Lattice constant c: theory against experiment

### V2CP MAX phase (P63/mmc)
| source | value | notes |
|---|---|---|
| lab | 10.924 Å | powder X-ray diffraction |
| lab | 10.9 Å | - |
| lab | 10.91 Å | - |
| PBEsol | 10.81 Å | calculated |
| r2SCAN | 10.82 Å | calculated |

### BaGa2H2 (P-3m1)
| source | value | notes |
|---|---|---|
| lab | 4.899 Å | - |
| r2SCAN | 4.958 Å | calculated |
| PBE | 4.937 Å | calculated |
| PBEsol | 4.779 Å | calculated |

### LuCuSi (P63/mmc)
| source | value | notes |
|---|---|---|
| lab | 7.04 Å | diffraction |
| r2SCAN | 7.291 Å | calculated |
| PBEsol | 7.104 Å | calculated |

### PrCo4B (P6/mmm)
| source | value | notes |
|---|---|---|
| lab | 6.88 Å | - |
| lab | 6.875 Å | CeCo4B type, 298 K |
| lab | 6.888 Å | CeCo4B type, 298 K |
| PBE | 6.821 Å | calculated |

### NiCu2Zn (P4/mmm)
| source | value | notes |
|---|---|---|
| lab | 3.635 Å | diffraction |
| LDA | 3.597 Å | calculated |
| r2SCAN | 3.662 Å | calculated |
| PBE | 3.706 Å | calculated |
| PBEsol | 3.646 Å | calculated |

### LaCoGe3 (I4mm)
| source | value | notes |
|---|---|---|
| lab | 9.872 Å | tetragonal BaNiSn3 type, 300 K, powder X-ray diffraction |
| lab | 9.868 Å | diffraction |
| PBE | 9.934 Å | calculated |
| r2SCAN+rVV10 | 9.813 Å | calculated |
| rVV10 | 10.02 Å | calculated |
| MS2 | 9.74 Å | calculated |
| PBE0 | 9.808 Å | calculated |
| LDA | 9.684 Å | calculated |
| r2SCAN | 9.846 Å | calculated |
| BLYP | 10.15 Å | calculated |

### BaCu2GeSe4 (P3121)
| source | value | notes |
|---|---|---|
| lab | 16.266 Å | single crystal, 296 K, single-crystal X-ray diffraction |
| r2SCAN | 16.27 Å | calculated |

### Cs3NbO8 (I-42m)
| source | value | notes |
|---|---|---|
| lab | 8.345 Å | powder X-ray diffraction |
| PBE | 8.538 Å | calculated |
| HSE06 | 8.468 Å | calculated |
| r2SCAN | 8.28 Å | calculated |
| PBEsol | 8.188 Å | calculated |

### LaFe2P2 (I4/mmm)
| source | value | notes |
|---|---|---|
| lab | 11.006 Å | 295 K |
| PBEsol | 10.67 Å | calculated |
| PBE | 10.92 Å | calculated |

### La3CuSnS7 (P63)
| source | value | notes |
|---|---|---|
| lab | 6.01 Å | hexagonal |
| lab | 6.027 Å | hexagonal |
| r2SCAN | 6.134 Å | calculated |
| HSE06 | 6.086 Å | calculated |

### InGaSe2 (I4/mcm)
| source | value | notes |
|---|---|---|
| lab | 6.317 Å | X-ray diffraction |
| PBEsol | 6.282 Å | calculated |
| LDA | 6.21 Å | calculated |

### Fe2InO4 (R-3m)
| source | value | notes |
|---|---|---|
| lab | 26.2 Å | (1,1)-type |
| lab | 26.08 Å | (1,1)-type |
| lab | 26.11 Å | (1,1)-type |
| PBEsol | 25.29 Å | calculated |